DFT results

Li2TiN2 (space group No. 164) | LDA (remark: doubtful: it includes the strain energy of another functional's geometry) | formation energy: -1.37 eV per atom
Ti2NbGe6, film, in (001) orientation,, film thickness ca. 14 Å, {0001} surface in the underlying hexagonal setting, Zr substitution at the outermost Ti positions | optB88-vdW | work function: 3.75 eV
Ti9NbZn2 (space group No. 123), substitutional Hf impurity at the Ti site (Hf_Ti) (site 2 of 4), substitution level 1/18 | r²SCAN | substitution energy: 0.22 eV
MgBi2O6 (space group P42/mnm), Au substituting for Mg, 1 in 4 | rVV10 (remark: doubtful) | net spin moment of the cell: 0.926 μB
wurtzite-stannite MgCu2SiS4 | HSE | calculated widest gap near the Fermi level: 3.116 eV | calculated gap between filled and empty levels: 3.116 eV [measured: band gap 3.2 eV (powder, UV/Vis/NIR diffuse reflectance)]
SrBi2O4 (space group No. 12), substitutional Na impurity at the Sr site (Na_Sr), substitution level 1/4 | HSE06+D3(BJ) (remark: doubtful: it includes the strain energy of another functional's geometry) | substitution energy: 5.48 eV
Sr5Ga2Sn (space group No. 69), neutral Sn vacancy (V_Sn), 32-atom host supercell, chemical potentials taken from the elemental phases | r²SCAN-L (remark: doubtful: it includes the strain energy of another functional's geometry) | formation energy: 2.53 eV
AgTl2VCl6, film, in (10-10) orientation,, roughly 12 angstroms thick, using the ordered phase's crystallographic axes | GGA-PBEsol | lattice constant a: 6.463 Å | lattice constant b: 6.876 Å | mean distance to the nearest neighbour: 2.533 Å | height between the outermost atoms: 9.782 Å
CrN (chromium nitride) (space group No. 139), substitutional Sb impurity at the Cr site (Sb_Cr), substitution level 1/16 | HSE | density of states within about 0.4 eV of the Fermi level: 0.136 states/eV per atom | spin polarisation near the Fermi level: -19.45 % | net spin moment of the cell: 2.067 μB | largest spin moment on one atom: 2.756 μB
RbAuSe (space group No. 63), (100) face, thickness t = 13.5 Å | r²SCAN+D3(BJ)+SOC | surface energy: 0.30 J/m²
Cd4SnS5 (space group I4/mmm), neutral Cd vacancy (site 1 of 2), 50-atom cell | GGA-PBEsol | density of states within about 0.4 eV of the Fermi level: 0.125 states/eV per atom
delafossite LaCuO2 (space group R-3m), P substituting for Cu, 1 in 8 | HSE | calculated widest gap near the Fermi level: 2.138 eV | calculated gap between filled and empty levels: 2.138 eV
SrAgAuSnS4 (space group C2) | GGA-PBEsol (remark: doubtful: the gap is so narrow that the bands may be inverted) | hole mass (harmonic mean over directions): 0.373 m_e
Rb4K2Fe2O5 (space group No. 8), substitutional Ni impurity at the Fe site (Ni_Fe) (site 1 of 2), substitution level 1/4 | LDA+U | net spin moment of the cell: 2 μB | largest spin moment on one atom: 3.554 μB
HfSbTe (space group No. 71), (100) face, thickness t = 7.7 Å | r²SCAN+rVV10 | calculated band gap: 0.00 eV
TiTaSi (space group No. 157), neutral Ta-on-Ti antisite defect (Ta_Ti), simulation box of 27 atoms | r²SCAN+SOC | density of states within about 0.4 eV of the Fermi level: 0.760 states/eV per atom
Pd2Ni3GeSi3 (space group No. 38) | PET-OMat-S (machine-learned potential) | shear modulus (Hill average): 37.78 GPa | Young's modulus (Hill average): 104.8 GPa | Poisson's ratio (Hill average): 0.387 | longitudinal speed of sound in a polycrystal: 5.177 km/s | transverse speed of sound in a polycrystal: 2.227 km/s | elastic Debye temperature: 316.8 K
ordered Ta2Se1.5S1.5 (space group No. 6) | GGA-PBEsol | transverse speed of sound in a polycrystal: 2.417 km/s | elastic Debye temperature: 303.7 K
Sr3Pd2As3 (space group No. 63), (010) face, thickness t = 11.2 Å | r²SCAN | work function: 3.29 eV
RbTe (space group No. 189), neutral H interstitial defect (H_i), simulation box of 36 atoms | HSE (remark: doubtful) | calculated widest gap near the Fermi level: 0.926 eV
C15 ZrCo2 (space group Fd-3m), Hf substituting for Zr, 1 in 8 | GGA-PBEsol | substitution energy: -0.11 eV
Ta3Mo (space group No. 139), (100) face, thickness t = 11.5 Å | MVS | density of states within about 0.2 eV of the Fermi level: 1.048 states/eV per atom
CuSnSb (space group No. 216) | r²SCAN+SOC | formation energy: 0.12 eV per atom
NiO2 (nickel dioxide) (space group No. 186), two-dimensional crystal, 1L nanosheet | r²SCAN+D3(BJ) (remark: doubtful: two programs disagree under rVV10) | hole mass (harmonic mean over directions): 3.707 m_e